With N12, we obtain for CsKPdH2 in R3m (on the lattice of CsRbPdH2) a theoretical lowest direct bandgap of 2.128 eV. Calculations on Te in P3221, No. 154 with HSE06+D3 yield a theoretical lowest direct bandgap of 1.397 eV. In the lab, Te (hexagonal, P3121) shows a band gap of 0.33 eV. With r2SCAN+D3(BJ), we obtain for PtSnS4 in P-3m1, No. 164 (external pressure of 1 GPa) a theoretical lowest direct bandgap of 1.622 eV. With PBE0, we obtain for wurtzite CdO (+2% strain along the [1-100] axis, no transverse cell relaxation) a theoretical lowest direct bandgap of 1.740 eV. Measurements on unstrained CdO (rock salt, Fm-3m) find a smallest direct gap of 2.3 eV. With HSEsol+SOC, we obtain for HgAg2SiSTe3 in Cm, No. 8 a theoretical lowest direct bandgap of 1.002 eV. Calculations on LiZnP in P63mc with HSE06 yield a theoretical lowest direct bandgap of 2.053 eV. Calculations on CdI2-type HfSe2 (-2.4% biaxial strain parallel to (0001)) with r2SCAN0 yield a theoretical lowest direct bandgap of 3.024 eV. As measured, unstrained HfSe2 (1T, P-3m1) has a smallest direct gap of 2.02 eV (reflectivity). Calculations on AgCuB2S4 in I-4, No. 82 with PBEsol+U yield a theoretical lowest direct bandgap of 2.158 eV.